KPb2(CO3)2F (P63/mmc): calculated and measured properties

Volume. Calculations give 13.89 Å³/atom with HSE06+D3, 13.8 Å³/atom with r2SCAN+rVV10, 13.54 Å³/atom with PET-OMAD-S+D3(BJ) (machine-learned potential), 13.91 Å³/atom with r2SCAN+D3(BJ), 13.19 Å³/atom with LDA and 14.38 Å³/atom with rVV10. Experiment gives 14.12 Å³/atom (296 K, diffraction).

Density. Calculations give 5.94 g/cm³ with r2SCAN+rVV10 and 5.755 g/cm³ with HSE06+D3. In the lab it is 5.807 g/cm³ (X-ray density).

Lattice constant c. Calculations give 14.08 Å with HSE06+D3. Experiment gives 13.93 Å.